Calculated properties

According to HSE06 hybrid DFT, K3Tl3SnO8 (R-3m) has a computed band gap of 2.3 eV.

According to r2SCAN meta-GGA, rhombohedral Co8Al16B (#160) (treated as non-magnetic) has a formation energy of -0.3 eV per atom.

According to HSE06 hybrid DFT, orthorhombic SmErO3 (#62) (remark: 4f levels left out) has a computed least direct gap of 6.26 eV and a computed band gap with spin-orbit coupling of 6.23 eV.

According to r2SCAN meta-GGA, an orthorhombic NbCoRu(101) slab (#74) has a surface energy of 2.6 J/m².

According to r2SCAN meta-GGA, an orthorhombic MgSnN2(210) slab (#33) has a surface energy of 1.9 J/m².

At the r2SCAN meta-GGA level, an orthorhombic CaIrIn2(170) slab (#63) shows a work function of 3.3 eV.

At the r2SCAN meta-GGA level, a trigonal SrZrTeO6(0001) slab (#149) shows a semilocal electron affinity of 1.93 eV and a semilocal ionisation energy of 5.39 eV.

At the r2SCAN meta-GGA level, an orthorhombic W2Si(133) slab (#70) shows a work function of 4.4 eV.

At the r2SCAN meta-GGA level, a tetragonal Rh2TaGa(112) slab (#139) shows a surface energy of 1.9 J/m².

According to HSE06+D3, tetragonal Ca(AsF6)2 (#115) has a volume of 14 Å³ per atom.

At the r2SCAN+rVV10 level, a monoclinic K3BP2(001) slab (#15) shows a surface energy of 0.4 J/m².

At the r2SCAN meta-GGA level, Sc4V23PdGe24 (C2) shows a density of 6.75 g/cm³, an energy above competing phases of 21 meV/atom, a cohesive energy of 4.70 eV/atom and a states at Fermi level of 0.32 per eV per atom.

According to r2SCAN+rVV10, ZrNiAl-type LaPtSn has a shear modulus of 50 GPa and a Young's modulus of 128 GPa.

According to r2SCAN+rVV10, a tetragonal Y4Ga2O(103) slab (#139) has a work function of 2.7 eV.

At the r2SCAN meta-GGA level, a triclinic Be8Cd8Ge16BiP31(100) slab (#1) (remark: may be polar) shows a surface energy of 0.9 J/m².

At the r2SCAN meta-GGA level, monoclinic Pb16Zn4Ti4Nb7AsO48 (#8) shows a formation energy of -2.1 eV per atom.

At the HSEsol level, monoclinic Zn8TiSn15O40 (#8) shows a computed band gap of 3.1 eV.

At the r2SCAN+rVV10 level, monoclinic FeNbTe3 (#11) shows a barrier to sliding of 4.49 meV/Å².

At the HSE06 hybrid DFT level, InTa7O19 (P-6c2) shows a least vertical distance from the electrons' band to the next, near its edge, in HSE06, up to 5 eV of 0.00 eV.

According to r2SCAN meta-GGA, orthorhombic Sr3In2O6 (#26) has a density of 5.94 g/cm³, an energy above competing phases of 61 meV/atom and a cohesive energy of 4.92 eV/atom.

At the r2SCAN meta-GGA level, tetragonal CaPt2Zn4 (#139) shows a net magnetic moment of 0.0 μB per atom.

At the r2SCAN+rVV10 level, trigonal Ge3Te2Se (#164) shows a density of 6.21 g/cm³, an energy above competing phases of 64 meV/atom and a cohesive energy of 3.38 eV/atom.

At the DFT (PBEsol) level, the (11-20) surface of Zr5Sn3C (P63/mcm) shows a work function of 4.4 eV.

At the r2SCAN meta-GGA level, rhombohedral Y4AgSe3 (#166) shows a shear modulus of 39 GPa and a Young's modulus of 100 GPa.

At the r2SCAN meta-GGA level, a hydrogen interstitial in rhombohedral ordered Hf0.5Ti0.5C (#166) shows a binding energy of one added H atom of -0.62 eV, a volume that one added H atom takes up of 2.8 Å³ and a change of the cell's net moment with one H atom added of 0.00 μB.

According to HSE06 hybrid DFT, ZnAl2GeN4 (Pmn21) has a computed least direct gap of 4.46 eV.

In the lab, BaCu2Se2 (Pnma) shows a band gap of 1.63 eV (diffuse reflectance). At the HSE06 hybrid DFT level, alpha-BaCu2Se2 shows a computed least direct gap of 1.69 eV and a computed band gap with spin-orbit coupling of 1.65 eV.

According to HSE06 hybrid DFT, orthorhombic Sc2SiSe (#63) has a computed band gap of 0.0 eV.

According to r2SCAN meta-GGA, a tetragonal NiRhSn4(112) slab (#123) (treated as non-magnetic) has a work function of 4.5 eV.

At the r2SCAN meta-GGA level, a tetragonal TaRu2Pt(110) slab (#123) shows a work function of 4.4 eV.

At the r2SCAN meta-GGA level, a neutral vacancy on the aluminum sublattice in monoclinic Rh2Al9 (#14) (aluminum-rich environment) shows a formation energy of 1.4 eV.

Measurements on CaSb2O6 (P-31m) find a volume of 13.27 Å³/atom (294 K, diffraction). At the HSE06 hybrid DFT level, tetragonal CaSb2O6 (#136) shows a volume of 12 Å³ per atom.